α-GeTe in R3m, at 3 GPa; DFT-r2SCAN; lattice constant a 4.129 Å; lattice constant c 10.50 Å; crystal density 6.436 g cm⁻³; average distance from each atom to its closest neighbor 2.799 Å; shortest center-to-vertex distance in the Ge coordination polyhedron 2.799 Å; distance from Ge to its farthest first-shell neighbor 3.132 Å [measured: GeTe (R3m) at ambient pressure: density 6.2 g/cm³; GeTe (rhombohedral, R3m) at ambient pressure: a = 4.156, c = 10.663 Å]
wurtzite BAs in P63mc, #186; revPBE+D3(BJ); hole effective mass (harmonic mean over directions) 0.294 mₑ
LiAlSi in F-43m; DFT (LDA); mean atomic volume 16.6 Å3/atom [measured: volume 17.38 Å³/atom (diffraction)]
GaAl2P2As in I-4m2, #119; PET-OMat-S+D3(BJ) (machine-learned potential); isotropic shear modulus μ (Hill approximation) 45.05 GPa; VRH Young's modulus 113.9 GPa; elastic stiffness coefficient c11 150.4 GPa; elastic stiffness coefficient c12 31.06 GPa; elastic stiffness coefficient c13 60.32 GPa; elastic stiffness coefficient c33 121.4 GPa